{"formula": "corundum-type Mg4Ta2O9", "measured": "highest zone-centre phonon 823 cm⁻¹ (powder, 84 K, Raman scattering)", "xc": "optB88-vdW", "remark": "without LO-TO splitting", "top optical phonon [cm⁻¹]": 799}
{"formula": "CsCl-type TlI", "measured": "zone-centre TO phonon 52 cm⁻¹ (CsCl type)", "xc": "r2SCAN0", "remark": "without LO-TO splitting", "top optical phonon [cm⁻¹]": 24}
{"formula": "NaCl", "measured": "NaCl (Fm-3m): highest zone-centre phonon 164 cm⁻¹ (film, far-infrared transmission)", "xc": "RPBE", "remark": "without LO-TO splitting", "top optical phonon [cm⁻¹]": 130}
{"formula": "α-Sn", "measured": "Sn (diamond cubic (alpha-Sn), Fd-3m): highest zone-centre phonon 198 cm⁻¹ (film, 300 K, Raman spectroscopy)", "xc": "r²SCAN", "remark": "without LO-TO splitting", "top optical phonon [cm⁻¹]": 188}
{"formula": "xenotime TmPO4", "measured": "highest zone-centre phonon 1065 cm⁻¹ (single crystal, 295 K, polarised Raman scattering)", "xc": "RPBE", "remark": "without LO-TO splitting", "top optical phonon [cm⁻¹]": 999}
{"formula": "zinc-blende ZnS", "sg": "F-43m", "measured": "highest zone-centre phonon 278 cm⁻¹ (at 16 K, by Raman scattering)", "xc": "r2SCAN+D3", "remark": "without LO-TO splitting", "top optical phonon [cm⁻¹]": 281}
{"formula": "rock-salt AgBr", "sg": "No. 225", "measured": "highest zone-centre phonon 85 cm⁻¹ (25 K, far-infrared reflection)", "xc": "B3LYP", "remark": "without LO-TO splitting", "top optical phonon [cm⁻¹]": 53}
{"formula": "tetragonal Na3PS4", "measured": "highest zone-centre phonon 570 cm⁻¹ (powder, 100 K, Raman)", "xc": "revPBE", "remark": "without LO-TO splitting", "top optical phonon [cm⁻¹]": 534}
{"formula": "CaO", "measured": "highest zone-centre phonon 295 cm⁻¹ (infrared dielectric response)", "xc": "vdW-DF-cx", "remark": "without LO-TO splitting", "top optical phonon [cm⁻¹]": 281}
{"formula": "niningerite (MgS)", "measured": "highest zone-centre phonon 240 cm⁻¹ (infrared spectroscopy)", "xc": "LAK", "remark": "without LO-TO splitting", "top optical phonon [cm⁻¹]": 222}
{"formula": "chalcopyrite AgGaTe2", "xc": "PBE", "remark": "without LO-TO splitting", "top optical phonon [cm⁻¹]": 190}
{"formula": "rock-salt RbCl", "sg": "No. 225", "measured": "RbCl (Fm-3m): highest zone-centre phonon 118 cm⁻¹ (film, far-infrared transmission)", "xc": "r2SCANh", "remark": "without LO-TO splitting", "top optical phonon [cm⁻¹]": 117}